Q: What does SevenNet-0+D3(BJ) (machine-learned potential) give for NaTa3O8 (Pmmn) (remark: without LO-TO splitting)?
A: The highest zone-center phonon is 977 cm-1.

Task: estimate the rigid-ion Morse (force field) result for MgZnO2 (P-4m2) (biaxial ε_∥ = +1.2%, (100) plane) (remark: without LO-TO splitting).
Answer: highest zone-center phonon 598 cm-1

Task: estimate the DFT (PBEsol) result for Ca3Ag3PSb2 (P-6) (remark: without LO-TO splitting).
Answer: highest zone-center phonon 240 cm-1

Task: estimate the MACE-MPA-0 (machine-learned potential) result for ZrCrN2 (P4/mmm) (lattice parameters set to ZrTiN2 values) (remark: without LO-TO splitting).
Answer: highest zone-center phonon 414 cm-1

Task: estimate the PBE+D3(BJ) result for WMoS2Se2 (P-6m2) (pressurized to 2 GPa) (remark: without LO-TO splitting).
Answer: highest zone-center phonon 460 cm-1

Task: estimate the DFT (PBEsol) result for wurtzite MgTe (P63mc) (+1.5% biaxial strain in the (10-10) plane) (remark: without LO-TO splitting).
Answer: highest zone-center phonon 258 cm-1

Task: estimate the PET-OMat-S (machine-learned potential) result for Mg4MoN4 (P-43m) (remark: without LO-TO splitting).
Answer: highest zone-center phonon 583 cm-1

Q: What does DFT (PBE) give for NbZrO4 (P-4m2) (remark: without LO-TO splitting)?
A: The highest zone-center phonon is 630 cm-1.

Task: estimate the DFT (PBE) result for beta-Ge3N4 (P63/m) (-0.8% uniaxial strain along [0001]) (remark: without LO-TO splitting).
Answer: highest zone-center phonon 874 cm-1
As measured, unstrained Ge3N4 (Fd-3m) has a highest zone-centre phonon of 854 cm⁻¹ (polycrystal, Raman).

Q: What does DFT-LDA give for GaAlP2 (R3m) (remark: without LO-TO splitting)?
A: The highest zone-center phonon is 447 cm-1.

Q: What does MACE-MPA-0 (machine-learned potential) give for Ca3HfTiO7 (I4mm) (remark: without LO-TO splitting)?
A: The highest zone-center phonon is 764 cm-1.

Q: What does PET-OMat-S (machine-learned potential) give for Ca3Ag3P2As (P-6) (remark: without LO-TO splitting)?
A: The highest zone-center phonon is 241 cm-1.

Task: estimate the DFT (PBE) result for Ba2TiSnO6 (P4/mmm) (remark: without LO-TO splitting).
Answer: highest zone-center phonon 693 cm-1

Task: estimate the PET-OMAD-S+D3(BJ) (machine-learned potential) result for WMo3S6Te2 (Imm2) (remark: without LO-TO splitting).
Answer: highest zone-center phonon 443 cm-1

Q: What does SevenNet-l3i5 (machine-learned potential) give for In2Al5P7 (I-4m2) (remark: without LO-TO splitting)?
A: The highest zone-center phonon is 417 cm-1.

Task: estimate the DFT-LDA result for GaBPSb (P3m1) (-0.8% biaxial strain in the (10-10) plane) (remark: without LO-TO splitting).
Answer: highest zone-center phonon 689 cm-1

Q: What does SevenNet-l3i5 (machine-learned potential) give for InAlCuO4 (R3m) (remark: without LO-TO splitting)?
A: The highest zone-center phonon is 641 cm-1.

Q: What does GFN1-xTB (tight binding) give for a 2D form of WMoS4 (in-plane strain: +1.5%, biaxial) (remark: without LO-TO splitting)?
A: The highest zone-center phonon is 423 cm-1.

Task: estimate the DFT (PBE) result for titania-II (biaxial ε_∥ = -3%, (010) plane) (remark: without LO-TO splitting).
Answer: highest zone-center phonon 815 cm-1
Measurements on unstrained TiO2 (rutile, P42/mnm) find a highest zone-centre phonon of 826 cm⁻¹ (B2g, highest Raman-active mode).

Task: estimate the DFT (PBE) result for Ga3AsSb2 (Imm2) (remark: without LO-TO splitting).
Answer: highest zone-center phonon 239 cm-1

Task: estimate the rigid-ion Morse (force field) result for Sr3SnTiO7 (I4mm) (remark: without LO-TO splitting).
Answer: highest zone-center phonon 786 cm-1

Q: What does PET-OMAD-S (machine-learned potential) give for RbYAg8 (C2/m) (remark: without LO-TO splitting)?
A: The highest zone-center phonon is 171 cm-1.

Task: estimate the PBE+U result for rutile magnesium fluoride (P42/mnm) (remark: without LO-TO splitting).
Answer: highest zone-center phonon 493 cm-1
As measured, it has a highest zone-centre phonon of 511.2 cm⁻¹ (rutile, single crystal, 300 K, Raman spectroscopy).

Task: estimate the DFT (PBEsol) result for Bi2ScAlO6 (P4/mmm) (remark: without LO-TO splitting).
Answer: highest zone-center phonon 787 cm-1

Task: estimate the PET-MAD-S 1.6+D3(BJ) (machine-learned potential) result for In4GaN5 (R3m) (remark: without LO-TO splitting).
Answer: highest zone-center phonon 675 cm-1

Q: What does SevenNet-l3i5 (machine-learned potential) give for LiGaSTe (P3m1) (remark: without LO-TO splitting)?
A: The highest zone-center phonon is 307 cm-1.

Task: estimate the rVV10 result for Mo2S2SeTe (P3m1) (biaxial ε_∥ = +0.5%, (0001) plane) (remark: without LO-TO splitting).
Answer: highest zone-center phonon 405 cm-1

Task: estimate the PBE+D3(BJ) result for ZnSe (zinc(II) selenide) (P63mc) (lattice parameters set to ZnS values) (remark: without LO-TO splitting).
Answer: highest zone-center phonon 283 cm-1
When unstrained ZnSe (zincblende, F-43m) is measured, the highest zone-centre phonon is 207 cm⁻¹ (Raman scattering).

Q: What does MACE-MPA-0 (machine-learned potential) give for TiTaRu2 (P4/mmm) (pressurized to 4 GPa) (remark: without LO-TO splitting)?
A: The highest zone-center phonon is 281 cm-1.

Task: estimate the GFN1-xTB (tight binding) result for rock-salt TiN (Fm-3m) (-0.5% uniaxial strain along [110]) (remark: without LO-TO splitting).
Answer: highest zone-center phonon 293 cm-1

Q: What does AM05 give for Pb2SeTe (R-3m) (pressurized to 2 GPa) (remark: without LO-TO splitting)?
A: The highest zone-center phonon is 131 cm-1.

Task: estimate the PET-OMAD-S (machine-learned potential) result for YGa4N5 (Immm) (remark: without LO-TO splitting).
Answer: highest zone-center phonon 661 cm-1